Simulation summary

With EAM (force field), we obtain for CoNiAl2 (space group P4/mmm) (-1.2% biaxial strain in the (100) plane) (remark: without LO-TO splitting) a highest optical phonon frequency at Γ of 376 cm⁻¹. Calculations on CoPd (space group P-6m2, hexagonal) ([0001] axis strained uniaxially by +1.5%) with EAM (force field) (remark: without LO-TO splitting) yield a highest optical phonon frequency at Γ of 250 cm⁻¹. With PET-OMat-S (machine-learned potential), we obtain for Pt<sub>2</sub>Co<sub>2</sub>SiGe<sub>3</sub> (space group Pm, monoclinic) (remark: without LO-TO splitting) a highest optical phonon frequency at Γ of 376 cm⁻¹. Calculations on Al<sub>6</sub>P<sub>5</sub>As (space group Pm, monoclinic) with PET-OMAD-S (machine-learned potential) (remark: without LO-TO splitting) yield a highest optical phonon frequency at Γ of 432 cm⁻¹. Calculations on ordered MgBr<sub>1.5</sub>I<sub>0.5</sub> (space group P3m1, trigonal) ([11-20] axis strained uniaxially by -1.5%) with PBE+D3(BJ) (remark: without LO-TO splitting) yield a highest optical phonon frequency at Γ of 327 cm⁻¹. With optB88-vdW, we obtain for hcp iron (space group P6<sub>3</sub>/mmc, hexagonal) (under biaxial strain of +1% in the (0001) plane) (remark: without LO-TO splitting) a highest optical phonon frequency at Γ of 394 cm⁻¹. Calculations on a sheet of CaI2 with MACE-MPA-0 (machine-learned potential) (remark: without LO-TO splitting) yield a highest optical phonon frequency at Γ of 210 cm⁻¹. Calculations on rock-salt TiC (space group Fm-3m) (at 8 GPa) with PET-OMat-S (machine-learned potential) (remark: without LO-TO splitting) yield a highest optical phonon frequency at Γ of 500 cm⁻¹. Calculations on InGaN2 (space group P3m1) with GFN1-xTB (tight binding) (remark: without LO-TO splitting) yield a highest optical phonon frequency at Γ of 466 cm⁻¹. Calculations on PdNi<sub>3</sub>Si<sub>4</sub> (space group Pm, monoclinic) with GFN1-xTB (tight binding) (remark: doubtful: it relaxed to a cell whose proportions differ from the given one's by over 8%; without LO-TO splitting) yield a highest optical phonon frequency at Γ of 322 cm⁻¹. Calculations on aluminum antimonide (space group Cmcm, orthorhombic) ([010] axis strained uniaxially by +3%) with DFT-PBE (remark: without LO-TO splitting) yield a highest optical phonon frequency at Γ of 239 cm⁻¹. As measured, unstrained AlSb (F-43m) has a highest zone-centre phonon of 319 cm⁻¹ (infrared reststrahlen reflectivity). Calculations on zinc-blende CdTe (space group F-43m) (+1.2% biaxial strain in the (001) plane) with DFT-PBE (remark: without LO-TO splitting) yield a highest optical phonon frequency at Γ of 130 cm⁻¹. Experimentally, unstrained CdTe (F-43m) has a highest zone-centre phonon of 141 cm⁻¹ (Raman scattering). With vdW-DF2, we obtain for LiInO2 (space group P4/mmm) (at 5 GPa) (remark: without LO-TO splitting) a highest optical phonon frequency at Γ of 640 cm⁻¹. With DFT-PBEsol, we obtain for disilicon dinitride oxide (space group Cmc2<sub>1</sub>, orthorhombic) (under biaxial strain of +2% in the (001) plane) (remark: without LO-TO splitting) a highest optical phonon frequency at Γ of 1020 cm⁻¹. Calculations on Nb3Sb (space group Pm-3n) (-3.6% biaxial strain in the (001) plane, other dimensions held) with CHGNet 0.3.0 (machine-learned potential) (remark: without LO-TO splitting) yield a highest optical phonon frequency at Γ of 213 cm⁻¹. As measured, unstrained Nb3Sb (Pm-3n) has a highest zone-centre phonon of 264.6 cm⁻¹ (single crystal, 33 K, Raman scattering). With SevenNet-l3i5 (machine-learned potential), we obtain for Cu<sub>4</sub>AlVO<sub>8</sub> (space group P2/m, monoclinic) (remark: without LO-TO splitting) a highest optical phonon frequency at Γ of 675 cm⁻¹. With PET-OMat-S (machine-learned potential), we obtain for Mg<sub>2</sub>Zn<sub>3</sub>S<sub>4</sub>Se (space group R3m, rhombohedral) (remark: without LO-TO splitting) a highest optical phonon frequency at Γ of 390 cm⁻¹. Calculations on Zr<sub>3</sub>CN (space group R3c, rhombohedral) with DFT (LDA) (remark: without LO-TO splitting) yield a highest optical phonon frequency at Γ of 590 cm⁻¹. With PET-OMat-S (machine-learned potential), we obtain for Co<sub>2</sub>CdZnO<sub>4</sub> (space group Cm, monoclinic) (remark: not the ground state; without LO-TO splitting) a highest optical phonon frequency at Γ of 510 cm⁻¹. With DFT (LDA), we obtain for CdSnSe<sub>2</sub> (space group P-6m2, hexagonal) (remark: without LO-TO splitting) a highest optical phonon frequency at Γ of 169 cm⁻¹. With DFT-PBEsol, we obtain for Rh2O3(II)-type indium oxide (remark: without LO-TO splitting) a highest optical phonon frequency at Γ of 598 cm⁻¹. Measurements on In2O3 (cubic bixbyite, Ia-3) find a highest zone-centre phonon of 628 cm⁻¹ (powder, 300 K, Raman scattering). With DFT-r2SCAN, we obtain for TaH2 (space group Fm-3m) (remark: without LO-TO splitting) a highest optical phonon frequency at Γ of 1306 cm⁻¹. With DFT-PBE, we obtain for Ga<sub>2</sub>AlSb<sub>3</sub> (space group Imm2, orthorhombic) (P = 4.5 GPa) (remark: without LO-TO splitting) a highest optical phonon frequency at Γ of 333 cm⁻¹. With SevenNet-l3i5+D3(BJ) (machine-learned potential), we obtain for SnGeSi<sub>2</sub>O<sub>8</sub> (space group Cmm2, orthorhombic) (remark: without LO-TO splitting) a highest optical phonon frequency at Γ of 860 cm⁻¹.